First-principles data

[GGA-PBEsol] Nb₆AlIr (Pm3̄, no. 200): energy of formation = -0.34 eV per atom
[r2SCAN+rVV10] InGaSe₂ (P3̄m1, no. 164), ultrathin sheet, 2-layer-thick film: electron affinity = 4.21 eV
[HSE06@PBE] wurtzite ZnO (P63mc), (10-10) surface, 8.5 Å film: electron affinity = 4.56 eV [lab value: electron affinity = 4.6 eV ((10-10) face)]
[PET-OMAD-S+D3(BJ) (machine-learned potential)] W₂Mo₃S₃Se₇ (Cm, no. 8), ultrathin sheet, 1L: energy of formation = -0.62 eV per atom
[LDA] ScPb₂NbO₆ (Amm2, no. 38), V_O (q = 0) (next to 1 Nb), 30 atoms/cell: largest shift of a host atom = 0.747 Å
[LDA] SnGe₄C (P3m1, no. 156): density of states within about 0.4 eV of the Fermi level = 0.153 states/eV per atom
[PW91] Ge₂As₂Te₅ (P3̄m1, no. 164), Al_Ge, substituted fraction x = 1/8: calculated widest gap near the Fermi level = 0.305 eV, calculated gap between filled and empty levels = 0.000 eV
[PBEsol0] La₃YO₆ (R3̄, no. 148): calculated band gap = 5.97 eV
[LDA (VWN)] bcc Fe (Im-3m), (111) surface, 12.2 Å film: net moment = 2.32 μB per atom
[PET-MAD-S 1.6 (machine-learned potential)] Y₂Al₃As₂ (C2/m, no. 12): volume = 20.3 Å³ per atom
[SCAN] CsCNO (Pnma), (100) surface, 11.7 Å film: calculated smallest direct gap = 4.959 eV
[r²SCAN] RuRhAl₂ (P4/mmm, no. 123): lattice constant a = 4.205 Å, lattice constant c = 2.984 Å
[SCAN] SnGe2Si5 (Cm) (remark: doubtful): mean electron mass = 0.28 electron masses
[GGA-PBEsol] Cs2TeSe4 (C2/m) (remark: doubtful): hole mass (harmonic mean over directions) = 0.683 m_e
[mBJ] YScInN₃ (C2/m, no. 12), Ge_In, dopant: Ge, 16.7%: calculated widest gap near the Fermi level = 1.621 eV, calculated gap between filled and empty levels = 0.000 eV
[GGA-PBEsol] YCN (010) (C2/m, no. 12), film 3.7 angstroms in thickness: work function = 4.28 eV
[rev-vdW-DF2] WMoTe4 (C2/m), sheet, 2 layers: mean distance to the nearest neighbour = 2.730 Å, height between the outermost atoms = 10.72 Å, mean spacing of the layers = 7.094 Å
[r²SCAN] CoNiIn₂ (110) (P4/mmm, no. 123), film 4.4 angstroms in thickness (remark: doubtful: it includes the strain energy of another functional's geometry): surface energy = 0.95 J/m²
[PBE+D3] wurtzite aluminum monophosphide (101̄0), film 10.0 angstroms in thickness (remark: doubtful: it includes the strain energy of another functional's geometry): surface energy = 1.00 J/m²
[HSE] coloradoite (mercury(II) telluride), (110) face, film 11.8 angstroms in thickness: ionization potential = 5.35 eV [lab value: HgTe (F-43m): ionisation energy = 5.5 eV (photoelectric threshold)]
[LDA] HfZrMoN₃ (P3m1, no. 156): density of states within about 0.4 eV of the Fermi level = 0.416 states/eV per atom
[PET-OMAD-S (machine-learned potential)] Pb₄SnS₅ (I4/mmm, no. 139): volume = 25.3 Å³ per atom
[GGA-PBE] CsRbPtCl₃Br₃ (R3m, no. 160): energy of formation = -1.22 eV per atom
[GGA-PBE] Ga₂Al₂P₃As (Cm, no. 8): hole mass (harmonic mean over directions) = 0.214 m_e
[r²SCAN] YTiGe (P4/nmm, no. 129), V_Y (q = 0), 24 atoms/cell: density of states within about 0.4 eV of the Fermi level = 0.970 states/eV per atom
[PBEsol+D3] BiSb (R3m), (11-20) surface, 6.7 Å film (remark: doubtful: the gap is so narrow that the bands may be crossed or inverted): calculated band gap = 0.14 eV
[GGA-PBEsol] TiTaMo₂Si₈ (C222, no. 21): energy of formation = -0.55 eV per atom
[GGA-PBE] YNi2Si2 (I4/mmm), Cu substituting for Ni, 10% Cu: lattice constant a = 3.974 Å, lattice constant c = 9.580 Å, mean distance from the doped site to its 4 nearest neighbours = 2.364 Å, change in volume per atom = 0.492 %
[GGA-PBEsol] strontium titanium trioxide (Pm, no. 6), Oᵢ (q = 0), 30 atoms/cell: largest shift of a host atom = 0.693 Å
[LDA] K₂PbSiTe₄ (C2/m, no. 12): density of states within about 0.4 eV of the Fermi level = 0.519 states/eV per atom
[GGA-PBE] V₆FeNi (Pm3̄, no. 200), Cr_Fe, substituted fraction x = 1/4: density of states within about 0.4 eV of the Fermi level = 1.067 states/eV per atom
[r²SCAN] Zr₂Ga (I4/mcm, no. 140), V_Ga (q = 0), 24 atoms/cell: density of states within about 0.4 eV of the Fermi level = 0.919 states/eV per atom